| crystal | space group | case | theory | remark | result | experiment |
|---|---|---|---|---|---|---|
| wurtzite CdSe | P63mc | (10-10) surface, 14.9 Å film | HSE06 | - | theoretical lowest direct bandgap 1.958 eV | bulk CdSe (P63mc): band gap = 1.7 eV (300 K) |
| (010) ordered Sn0.2Ge0.8Se0.4Te0.6 surface | #8 | slab thickness = 4.1 Å | PBEsol | - | CBM depth below vacuum 4.02 eV | - |
| InAs | Pa-3 | (001) surface, 3.7 Å film | PBEsol | - | theoretical bandgap 1.69 eV | bulk InAs (zinc blende, F-43m): band gap = 0.42 eV |
| ordered Mg2Sn0.5Ge0.5 | #123 | - | PBEsol | - | lattice parameter a 4.620 angstrom; unit cell dimension c 6.583 angstrom | - |
| ZrTi2N2O | I4mm | (110) surface, 4.4 Å film | revPBE | - | work function Φ 1.73 eV | - |
| (001) CoCrSi2 surface | #4 | slab thickness = 13.7 Å | PBE | - | magnetization M 0.34 Bohr magnetons per atom | - |
| AlB2-type TaB2 | #191 | neutral H interstitial, 24-atom simulation cell, +0.75% equibiaxial strain parallel to (0001) | WC | - | DOS within ~0.4 eV of EF 0.320 states/eV per atom | - |
| (11-20) TaRu surface | #166 | slab thickness = 8.7 Å | PBE | doubtful: it includes the strain energy of another functional's geometry | surface formation energy 2.20 J/m² | - |